Lattice constant c: calculated and measured

### Th3Ge2 (P4/mbm)
| source | value | notes |
|---|---|---|
| r2SCAN | 4.165 Å | calculated |
| expt. | 4.17 Å | tetragonal |

### GdCo12B6 (R-3m)
| source | value | notes |
|---|---|---|
| PBE+U | 7.409 Å | calculated |
| expt. | 7.437 Å | SrNi12B6 type, 200 K |

### BaCu2As2 (I4/mmm)
| source | value | notes |
|---|---|---|
| r2SCAN | 11.74 Å | calculated |
| PBEsol | 11.32 Å | calculated |
| PBE | 11.52 Å | calculated |
| expt. | 10.07 Å | - |
| expt. | 10.073 Å | ThCr2Si2 type, single crystal, 300 K, single-crystal X-ray diffraction |

### ε-TeI4
| source | value | notes |
|---|---|---|
| PBEsol | 11.66 Å | calculated |
| HSE06 | 12.15 Å | calculated |
| HSEsol | 11.71 Å | calculated |
| PBE | 12.26 Å | calculated |
| r2SCAN | 12.08 Å | calculated |
| expt. | 11.2 Å | tetragonal, X-ray diffraction |

### TbAu2Si2 (I4/mmm)
| source | value | notes |
|---|---|---|
| PBEsol | 10.07 Å | calculated |
| expt. | 10.16 Å | ThCr2Si2 type, X-ray powder diffraction |

### Gd10RuAl3 (P63/mmc)
| source | value | notes |
|---|---|---|
| PBE+U | 9.727 Å | calculated |
| expt. | 9.65 Å | X-ray diffraction |

### ZrTe (P-6m2)
| source | value | notes |
|---|---|---|
| PBE | 3.89 Å | calculated |
| PBEsol | 3.854 Å | calculated |
| r2SCAN | 3.868 Å | calculated |
| expt. | 3.862 Å | diffraction |
| expt. | 3.86 Å | powder |

### Hf2AlC MAX phase
| source | value | notes |
|---|---|---|
| r2SCAN | 14.34 Å | calculated |
| expt. | 14.363 Å | - |
| expt. | 14.36 Å | - |

### K4BeAs2 (R-3m)
| source | value | notes |
|---|---|---|
| r2SCAN | 25.87 Å | calculated |
| PBEsol | 25.74 Å | calculated |
| expt. | 25.8 Å | diffraction |

### MgGa2Se4 (R-3m)
| source | value | notes |
|---|---|---|
| r2SCAN+D3(BJ) | 38.55 Å | calculated |
| HSE06+D3 | 38.95 Å | calculated |
| expt. | 38.893 Å | - |

### GdPd2Al3 (P6/mmm)
| source | value | notes |
|---|---|---|
| PBEsol | 4.19 Å | calculated |
| expt. | 4.194 Å | diffraction |

### AgInSe2 (R-3m)
| source | value | notes |
|---|---|---|
| PBEsol | 19.33 Å | calculated |
| r2SCAN | 19.89 Å | calculated |
| expt. | 19.884 Å | α-NaFeO2 type, 300 K, high-pressure phase, metastable at 1 bar |

### LaPtSi (I41md)
| source | value | notes |
|---|---|---|
| LDA | 14.38 Å | calculated |
| PBE | 14.64 Å | calculated |
| r2SCAN | 14.57 Å | calculated |
| expt. | 14.539 Å | - |
| expt. | 14.515 Å | powder XRD |
| expt. | 14.534 Å | tetragonal, ordered derivative of alpha-ThSi2 type, powder, X-ray diffraction |
| expt. | 14.525 Å | polycrystal, powder XRD |

### Ba3In2O6 (I4/mmm)
| source | value | notes |
|---|---|---|
| PBEsol | 21.49 Å | calculated |
| HSE06 | 21.63 Å | calculated |
| r2SCAN | 21.65 Å | calculated |
| expt. | 21.704 Å | diffraction |

### SrCuAs (P63/mmc)
| source | value | notes |
|---|---|---|
| r2SCAN | 8.57 Å | calculated |
| expt. | 8.452 Å | X-ray diffraction |

### L10 PdZn (P4/mmm)
| source | value | notes |
|---|---|---|
| PBEsol | 3.342 Å | calculated |
| PBE | 3.409 Å | calculated |
| expt. | 3.346 Å | diffraction |